Compound	Symmetry	System	experiment	Theory	Result
InBaGeH	P3m1, #156	-	-	r2SCAN with independent particles and r2SCAN's gap	ε∞ (IPA) 15.38; difference in optical absorption threshold between polarizations 0.68 eV
MgCl2	Pnma	gap: HSE06, wavelength: 589, thickness: 500	-	r2SCAN+rVV10 with independent particles and HSE06's gap	ε∞ (IPA) 2.97
Mo2Hg2O7	P-1, #2	-	-	r2SCAN with independent particles and HSE06's gap	ε∞ (IPA) 5.72; reciprocal dispersive power 12.3; difference in optical absorption threshold between polarizations 0.31 eV; theoretical maximum solar cell efficiency for a film 500 nm thick 2.4 %; α at λ = 589 nm 0.00 per μm
InGa3Se2S2	P3m1	-	-	r2SCAN with independent particles and rev-vdW-DF2's gap	ε∞ (IPA) 8.19; difference in optical absorption threshold between polarizations 1.09 eV
cesium hexabromotitanate	Fm-3m, #225	-	-	r2SCAN+rVV10 with independent particles and r2SCAN+rVV10's gap	ε∞ (IPA) 4.62; difference in optical absorption threshold between polarizations 0.00 eV
stannous sulfide	Pnma, #62	-	electronic permittivity = 14 (single crystal, along c, 300 K, oscillator fit to polarised far-infrared reflectivity)	r2SCAN with independent particles and G0W0's gap	ε∞ (IPA) 14.22; difference in optical absorption threshold between polarizations 0.30 eV; theoretical maximum solar cell efficiency for a film 500 nm thick 24.9 %; α at λ = 1064 nm 0.00 per μm
Pd2SCl2	I41/amd	-	-	r2SCAN+rVV10 with independent particles and r2SCAN+rVV10's gap	ε∞ (IPA) 6.88; difference in optical absorption threshold between polarizations 0.19 eV
Tl2PoI6	Fm-3m, #225	-	-	r2SCAN+rVV10 with independent particles and r2SCAN+rVV10's gap	ε∞ (IPA) 7.46; difference in optical absorption threshold between polarizations 0.00 eV
SrTl2Cl4	I4/mmm, #139	gap: HSE06, wavelength: 589, thickness: 500	-	r2SCAN+rVV10 with independent particles and HSE06's gap	ε∞ (IPA) 4.00
Ba3BO3P	P63/mmc, #194	-	-	r2SCAN with independent particles and G0W0's gap	ε∞ (IPA) 4.45; reciprocal dispersive power 11.3; difference in optical absorption threshold between polarizations 0.10 eV; theoretical maximum solar cell efficiency for a film 500 nm thick 3.1 %; α at λ = 285 nm 31.37 per μm
Ge2SCl2	Cmcm, #63	-	-	r2SCAN+rVV10 with independent particles and r2SCAN+rVV10's gap	ε∞ (IPA) 6.90; difference in optical absorption threshold between polarizations 2.28 eV
ZnSn4O2(BO3)2	P-4	-	-	r2SCAN with independent particles and HSE06's gap	ε∞ (IPA) 4.12; reciprocal dispersive power 10.7; difference in optical absorption threshold between polarizations 0.05 eV; theoretical maximum solar cell efficiency for a film 500 nm thick 2.3 %; α at λ = 589 nm 0.00 per μm
ZrTl2F6	P-3m1, #164	gap: HSE06, wavelength: 180, thickness: 500	-	r2SCAN+rVV10 with independent particles and HSE06's gap	ε∞ (IPA) 3.12
K3BN2	Pnnm, #58	-	-	an independent-particle absorption spectrum (r2SCAN+rVV10, shifted to HSE06's gap)	ε∞ (IPA) 3.26; reciprocal dispersive power 22.3; difference in optical absorption threshold between polarizations 0.56 eV; calculated absorption onset relative to the band gap 0.81 eV
Ti3Al2S6Cl6	P-31m, #162	-	-	an independent-particle absorption spectrum (r2SCAN+D4, shifted to HSE06's gap)	ε∞ (IPA) 7.93; independent-particle birefringence Δn in the long-wavelength limit 0.776; zero-frequency IPA refractive index n(0) 2.82; calculated absorption onset relative to the band gap 0.38 eV
In2PO2N	Cmc21, #36	-	-	r2SCAN with independent particles and HSE06's gap	ε∞ (IPA) 6.75; difference in optical absorption threshold between polarizations 1.07 eV; theoretical maximum solar cell efficiency for a film 500 nm thick 22.0 %; α at λ = 589 nm 3.76 per μm
orthorhombic KCdF3	Pnma	-	-	r2SCAN with independent particles and HSE06's gap	ε∞ (IPA) 2.19; reciprocal dispersive power 72.6; difference in optical absorption threshold between polarizations 0.01 eV; α at λ = 589 nm 0.00 per μm
BeK2Rb2As2	R-3m, #166	-	-	an independent-particle absorption spectrum (r2SCAN, shifted to HSE06's gap)	ε∞ (IPA) 4.74; difference in optical absorption threshold between polarizations 0.07 eV; calculated absorption onset relative to the band gap 0.90 eV
Ag3KSe2	P-3m1, #164	-	-	an independent-particle absorption spectrum (r2SCAN, shifted to HSE06's gap)	ε∞ (IPA) 5.38; independent-particle birefringence Δn in the long-wavelength limit 0.033; zero-frequency IPA refractive index n(0) 2.32; difference in optical absorption threshold between polarizations 0.62 eV; calculated absorption onset relative to the band gap 0.40 eV
ZnP2S3	P-1, #2	-	-	r2SCAN+rVV10 with independent particles and HSE06's gap	ε∞ (IPA) 6.53; difference in optical absorption threshold between polarizations 1.38 eV; theoretical maximum solar cell efficiency for a film 500 nm thick 26.6 %; α at λ = 589 nm 3.02 per μm
Ga4Si3O8	P-1, #2	-	-	r2SCAN with independent particles and HSE06's gap	ε∞ (IPA) 4.19; difference in optical absorption threshold between polarizations 0.65 eV; theoretical maximum solar cell efficiency for a film 500 nm thick 25.4 %; α at λ = 589 nm 7.22 per μm
Au3Rb3Sb2	R-3m, #166	-	-	r2SCAN+rVV10 with independent particles and r2SCAN+rVV10's gap	ε∞ (IPA) 9.46; difference in optical absorption threshold between polarizations 0.36 eV
BeNa2K2P2	R-3m, #166	gap: HSE06, wavelength: 589, thickness: 500	-	r2SCAN with independent particles and HSE06's gap	ε∞ (IPA) 4.80
Zr2ThGeO8	I-42m, #121	-	-	an independent-particle absorption spectrum (r2SCAN, shifted to HSE06's gap)	ε∞ (IPA) 4.19; independent-particle birefringence Δn in the long-wavelength limit 0.085; zero-frequency IPA refractive index n(0) 2.05; birefringence at 589 nm (if below the direct band gap) 0.092; refractive index at 589 nm (for photon energies below the direct gap) 2.08; difference in optical absorption threshold between polarizations 0.08 eV